Ga2C (P63/mmc), on the lattice of Al2C; HSE06; computed lowest direct band-gap energy E_dir 2.248 eV
TiSi3C4 (Amm2), -1% biaxial strain in the (001) plane; WC; computed lowest direct band-gap energy E_dir 1.571 eV
SrBeSbH (P3m1, #156), uniaxial strain ε = -3% along [0001]; HSE06; computed lowest direct band-gap energy E_dir 2.744 eV; ΔE vs. the undeformed cell 4.227 meV per atom; applied uniaxial stress (σ > 0 for tension) -2.365 GPa
FrKCl2 (R-3m); HSE06; computed lowest direct band-gap energy E_dir 5.763 eV
ZnInAlS4 (I-4); PBEsol; computed lowest direct band-gap energy E_dir 2.113 eV
BaCa2SeO6 (R-3, #148), under biaxial strain of -2% in the (0001) plane; r2SCAN; computed lowest direct band-gap energy E_dir 3.699 eV
ordered In0.75Ga0.25As0.5P0.5 (Pmm2, #25); AM05; computed lowest direct band-gap energy E_dir 0.202 eV
CsZnBiF6 (P312, #149); r2SCANh; computed lowest direct band-gap energy E_dir 6.032 eV
SnPb4SeTe4 (C2/m, #12), +2% [001] uniaxial strain, lateral dimensions fixed; HSE06; computed lowest direct band-gap energy E_dir 0.868 eV; ΔE vs. the undeformed cell 2.621 meV per atom; applied uniaxial stress (σ > 0 for tension) 1.267 GPa
Ga7AlTe8 (P3m1); HSE06+D3(BJ); computed lowest direct band-gap energy E_dir 1.514 eV
Ga2GeSe (I-42d), at 4 GPa; revM06; computed lowest direct band-gap energy E_dir 2.977 eV
ordered Cd0.75Zn0.25S (P-43m, #215), at a pressure of 1.5 GPa; PBEsol; computed lowest direct band-gap energy E_dir 1.258 eV
Ga5AlN6 (Cmmm, #65), under biaxial strain of -1% in the (001) plane; PBEsol; computed lowest direct band-gap energy E_dir 1.502 eV
YSc2In2N5 (C2/m); HLE16; computed lowest direct band-gap energy E_dir 1.810 eV
ordered KCaAs0.5P0.5 (P-4m2, #115); PBEsol+SOC; computed lowest direct band-gap energy E_dir 1.269 eV
NaGaIn2Cl6 (R-3, #148); DD-PBE0; computed lowest direct band-gap energy E_dir 4.912 eV
ordered Zn0.25Hg0.75Se (I-42m, #121); r2SCANh+SOC (remark: doubtful: the k-mesh, or the interpolation on it, may be too coarse); computed lowest direct band-gap energy E_dir 0.253 eV
beta-tellurium trioxide, uniaxial strain ε = +3% along [0001]; M06-SX; computed lowest direct band-gap energy E_dir 3.154 eV
CaScCuTe3 (Cmcm, #63); PBEsol (remark: doubtful: the gap is so narrow that the bands may be crossed or inverted); computed lowest direct band-gap energy E_dir 0.325 eV
rhombohedral selenium (R-3, #148); vdW-DF3-opt2; computed lowest direct band-gap energy E_dir 1.054 eV; vs measured: Se (P3221): smallest direct gap = 1.95 eV (at an unstated temperature)
LiYS2 (P4/mmm); B3LYP; computed lowest direct band-gap energy E_dir 1.855 eV
ordered Mg0.5Hg0.5S (R-3m, #166), at a pressure of 6 GPa; DD-RSH-CAM; computed lowest direct band-gap energy E_dir 2.995 eV
ordered RbLaS0.5Se1.5 (P3m1, #156); PBEsol; computed lowest direct band-gap energy E_dir 2.488 eV
wurtzite aluminum arsenide, uniaxial strain ε = -1.2% along [0001]; DD-PBE0; computed lowest direct band-gap energy E_dir 2.281 eV; vs measured: unstrained AlAs (F-43m): smallest direct gap = 3.1 eV (300 K, at Gamma)